We ran PBE on ordered Sn0.2Si0.8C (No. 160) ((0001)-plane biaxial strain: -0.5%) and found that its calculated bandgap energy is 1.00 eV.
When SrSnO3 (Cmcm) is calculated with PBEsol+D3(BJ), the calculated bandgap energy is 2.57 eV. As measured, SrSnO3 (Pnma) has a band gap of 3.88 eV (powder, optical absorption edge).
When YCr5Fe7 (No. 44) (+2% biaxial strain in (001), no Poisson relaxation) is calculated with PBEsol, the calculated bandgap energy is 0.00 eV.
When TaNbRu6 (P4/mmm) (+3.6% shear strain between [001] and [110]) is calculated with WC, the calculated bandgap energy is 0.00 eV.